Computed values

| crystal | space group | case | functional | remark | result | observed |
|---|---|---|---|---|---|---|
| Ga2Al2P3Sb | Pm | - | r²SCAN | - | calculated min. direct gap 0.904 eV | - |
| monoclinic MgCdCl2Br2 | Cm | - | PBE+D3(BJ) | - | E_f -1.49 eV/atom | - |
| tetragonal HfZr3O8 | I-42m | - | PBEsol | doubtful | harmonic average of the effective mass of holes over crystal directions 1.616 mₑ | - |
| orthorhombic CsSnClI2 | Pmmm | -0.5% uniaxial strain parallel to [010] | LAK | - | harmonic average of the effective mass of holes over crystal directions 0.408 mₑ | - |
| monoclinic Al2PAs | Cm | - | PET-OMat-S (machine-learned potential) | - | lowest optical phonon frequency at Γ (imaginary shown as negative) 74.26 cm^-1 | - |
| trigonal MoSSe | P3m1 | (0001) biaxial strain, ε = +0.5% | PBE+D3(BJ) | - | (0001) out-of-plane strain -0.181 % | - |
| tetragonal Sr3Co2Se5Cl2 | I4/mmm | - | LDA | doubtful: it includes the strain energy of another functional's geometry | E_f -1.29 eV/atom | - |
| monoclinic hafnium titanate | C2/m | - | PBE | - | calculated min. direct gap 3.368 eV | - |
| orthorhombic Au4PbSnP4 | Amm2 | (001) biaxial strain, ε = -2.25% | MACE-MPA-0 (machine-learned potential) | - | E(ε) − E(0) 10.03 meV per atom; half-trace of the in-plane stress tensor (compression negative) -3.470 GPa | - |
| trigonal Sn2SSe2Te | P3m1 | under an applied pressure of 6 GPa | PBE+D3(BJ) | - | relative volume variation -11.39 % | - |
| rhombohedral NiZnTi2O6 | R3 | - | rigid-ion Morse (force field) | - | GH 78.53 GPa; VRH-averaged elastic modulus E 204.2 GPa; C11 334.0 GPa; C12 132.6 GPa; C13 83.47 GPa; C33 282.9 GPa | - |
| Cu3AgBr4 | P-43m | - | LDA | - | electron effective mass m* 0.15 mₑ | - |
| monoclinic silicon tetrabromide | P21/c | under an applied pressure of 1 GPa | r2SCAN+D3(BJ) | - | a 9.729 Å; lattice parameter b 6.490 Å; c lattice constant 9.813 Å; theoretical density 3.809 g/cm^3; average nearest-neighbor distance 2.189 Å; minimum first-shell distance around Br 2.187 Å | SiBr4 (P21/c): a = 10.285, b = 6.763, c = 10.377 Å (single crystal, 271 K, single-crystal X-ray diffraction, on the paper's own axes); SiBr4 (phase not stated) at ambient pressure: density 3.292 g/cm³ (202 K) |
| tetragonal AlBN2 | P-4m2 | -3.6% (001) biaxial strain, out-of-plane dimension fixed | LDA | - | static εr 9.0 | - |
| monoclinic TaNb5Bi6 | Cm | - | r²SCAN | - | theoretical density 11.43 g/cm^3; average nearest-neighbor distance 2.873 Å; a 13.11 Å; lattice parameter b 3.828 Å; c lattice constant 11.50 Å; β angle of the conventional unit cell 107.0 deg | - |
| Sb2SeTe2 | - | two-dimensional (2D) nanosheet | PBE | without LO-TO splitting | ω_max(Γ) 181 cm^-1 | - |